DFT results

Co3GaGe2Sc3 (space group P-62m), (11-21) facet / r2SCAN / surface energy 1.70 J/m²
Cu3HfO5 (space group P-1) / r2SCAN / calculated least direct gap 0.51 eV
As3Au5CaNi (space group Pca2_1) / r2SCAN / density 11.46 g/cm³ / energy above competing phases 189 meV/atom / cohesive energy 3.44 eV/atom / states at Fermi level 0.36 per eV per atom
Al2O7Si2 (space group P-1) / r2SCAN / energy of formation -3.03 eV per atom [expt.: Al2O7Si2 (metakaolinite): formation enthalpy -792.7 kcal/mol (298 K)]
CaFe8O16Zn3 (space group C2) / r2SCAN+U / gain of a non-collinear order over the lowest collinear one 0.0 meV per magnetic atom / gain of a non-collinear order with the crystal held 0.0 meV per magnetic atom / gain of a non-coplanar order over the lowest flat or collinear one 0.0 meV per magnetic atom / gain of the lowest order found, collinear or not, over the try's own 0.0 meV per magnetic atom / net moment per magnetic atom with spins free to turn 3.75 μB / magnetisation with spins free to turn 1.13 T
AgCaCl4Cu (space group Pnma) / r2SCAN / density 3.49 g/cm³ / energy above competing phases 31 meV/atom / cohesive energy 3.51 eV/atom
B3CuNb5 (space group P4/mbm) / r2SCAN / energy of formation -0.55 eV per atom
Mn4O5Zn (space group I-4) / HSE06 / calculated band gap 1.80 eV
Al2GeSn2Te8Zn7 (space group P-4m2) / r2SCAN+rVV10 / energy of formation -0.38 eV per atom
Hf2Ru3V (space group P-3m1), (10-13) facet / r2SCAN / work function 4.03 eV
K3BSe3 (space group P21/m) / HSE06 / calculated least direct gap 3.21 eV / calculated band gap with spin-orbit coupling 3.08 eV
AsNiRh (space group P4/nmm) / r2SCAN / volume 13.1 Å³ per atom [expt.: volume 12.93 Å³/atom (diffraction)]
SrFeSi2O6 (space group Pbca) / r2SCAN+U / calculated least direct gap 3.42 eV
AgAsInO5 (space group P2_1/m) / r2SCAN+rVV10 / calculated band gap 0.20 eV
GaMoO2 (space group P-1) / r2SCAN / volume 11.3 Å³ per atom
BiCoPb9Pd10Zr10 (space group Pmm2), (010) facet / r2SCAN / surface energy 1.23 J/m²
Al2MgSe4 (space group P-42m), (100) facet / r2SCAN+rVV10 / ionization potential 5.92 eV
MoB2O6 (space group Cm) / r2SCAN / energy of formation -2.28 eV per atom
N3Nb2 (space group P2_1/c), spin polarisation off / r2SCAN / calculated band gap 0.00 eV
PbTi2 (space group P6_3/mmc) / r2SCAN / net moment 0.00 μB per atom
Au2Ga2O4Si (space group Cm), spin polarisation off / r2SCAN / energy of formation -1.65 eV per atom
B2LaRh3 (space group P6/mmm) / r2SCAN / calculated band gap 0.00 eV [expt.: band gap 0 eV (a metal, no gap)]
Co3MoN4 (space group R3m), (0001) facet / r2SCAN / surface energy 1.62 J/m²
AlMgNi2 (space group Fm-3m) / PBEsol / shear modulus 56.6 GPa / Young's modulus 149 GPa
AlBeRh2 (space group P4/mmm) / r2SCAN / shear modulus 119 GPa / Young's modulus 303 GPa
GaNbWS5 (space group P3) / r2SCAN+rVV10 (remark: the magnetic order is undecided) / largest atomic moment 0.13 μB / magnetisation 0.00 T / size of the spin polarisation at Fermi level 2 % / lead of parallel spins over the best other order 0.0 meV per magnetic atom
LiN4Nb2Ta (space group Pbcn) / r2SCAN / bulk modulus 271 GPa
Cl7Fe2Fr (space group Pnma) / r2SCAN+U / density 3.32 g/cm³ / energy above competing phases 32 meV/atom
Co5SiB2 (space group I4/mcm), (001) surface / r2SCAN / work function 4.81 eV
OTeZn2 (space group Cm) / r2SCAN+rVV10 / net moment 0.00 μB per atom
AuCs (space group I4_1md) / r2SCAN / volume 46.5 Å³ per atom [expt.: AuCs (Pm-3m): volume 38.60 Å³/atom (293 K, diffraction)]
CuFeO5Rh2 (space group P-6m2) / HSE06 / calculated least direct gap 1.60 eV / density 6.68 g/cm³ / energy above competing phases 21 meV/atom